Simulation summary

## CdZn2S2Se (space group I-4m2), [100] axis strained uniaxially by +1%
PBEsol results
remark: doubtful
mean electronic relative permittivity: 6.700
long-wavelength refractive index (mean over directions): 2.588

## V2O5 (space group P21/c)
r2SCAN results
mean distance from the V site to its first shell of neighbours: 1.721 Å

## ordered Zr0.5Hf0.5Se2 (space group P-3m1)
PBE+D3(BJ) results
volume: 24 Å³/atom

## pyrochlore indium pyrosilicate, at a pressure of 6 GPa
PBE results
hole mass (harmonic mean over directions): 1.569 m_e

## Sc3TaO7 (space group C2221), biaxially strained by +1.6% in the (010) plane, cell otherwise fixed
PBE results
hole mass (harmonic mean over directions): 1.574 m_e

## Mg2Ni3P (space group R-3m)
PBEsol results
density of states within about 0.2 eV of the Fermi level: 0.504 states/eV per atom

## SnBiSbSe4, 2D sheet
PBEsol results
remark: doubtful
electron affinity: 5.0 eV

## ordered Hf0.5Zr0.5O2 (space group Pmmn), biaxially strained by +1.6% in the (001) plane, cell otherwise fixed
GLLB-SC results
calculated band gap: 7.0 eV

## ScYAlN3 (space group I4mm)
PBE results
hole mass (harmonic mean over directions): 0.411 m_e

## In3Al3P4As2 (space group Cm), biaxially strained by +0.8% in the (010) plane
PBEsol results
longest distance from P to its first shell of neighbours: 2.584 Å
strain normal to the (010) plane: -0.564 %

## ReMoO6 (space group Amm2)
LDA results
density of states within about 0.2 eV of the Fermi level: 0.184 states/eV per atom

## Mg3Au (space group P63/mmc)
revPBE results
remark: doubtful: it includes the strain energy of another functional's geometry
energy of formation: -0.4 eV/atom

## YHfCoNi (space group Pmc21)
SevenNet-0 (machine-learned potential) results
lowest optical phonon at the zone centre (negative if imaginary): 71.72 cm⁻¹

## caesium iodide (CsI) (space group Fm-3m), biaxially strained by +3% in the (001) plane, cell otherwise fixed
MACE-MPA-0 (machine-learned potential) results
energy relative to the unstrained cell: 8.779 meV/atom
mean in-plane stress, positive in tension: 0.763 GPa

## TiMo2Ni9 (space group R3m), [0001] axis strained uniaxially by -0.5%
EAM (force field) results
volume: 12 Å³/atom

## ordered CdS0.4Se0.2Te0.4 (space group R3m)
PET-MAD-S 1.6 (machine-learned potential) results
volume: 30 Å³/atom

## Cu3Sn (space group P63/mmc), [1-100] axis strained uniaxially by +3%
PBEsol results
volume: 14 Å³/atom
measured: unstrained Cu3Sn (Cmcm): volume 14.29 Å³/atom (293 K, diffraction)

## Cs2NiAs2 (space group Cmcm)
PBE results
lattice constant a: 7.250 Å
lattice constant b: 14.81 Å
lattice constant c: 6.177 Å

## NbReS2Se2 (space group P3m1)
PBE+D3(BJ) results
net moment: 0.0 μB/atom

## GaAlO3 (space group R32)
LDA results
calculated band gap: 3.6 eV
measured: GaAlO3 (alloy, R-3c): band gap 6.45 eV (film, XPS energy-loss onset)

## ordered Hf0.75Zr0.25O2 (space group P-42m), [001] axis strained uniaxially by -1%
r2SCAN results
volume: 11 Å³/atom

## cesium monoxide (Cs2O) (space group P63/mmc)
PBE results
density: 4.823 g/cm³
mean distance to the nearest neighbour: 3.133 Å
lattice constant a: 4.971 Å
lattice constant c: 9.066 Å
mean distance from the O site to its 3 nearest neighbours: 2.870 Å
measured: Cs2O (R-3m): density 4.65 g/cm³

## ordered SrHf0.5Ti0.5O3 (space group P4/mmm), at a pressure of 5 GPa
PBEsol results
remark: doubtful
mean electron mass: 0.63 m_e

## Fe2GeO (space group Cmmm)
SCAN results
density of states within about 0.2 eV of the Fermi level: 0.466 states/eV per atom
mean Fermi velocity: 3.508 10⁵ m/s
spin polarisation near the Fermi level: -37.09 %
largest spin moment on one atom: 2.871 μB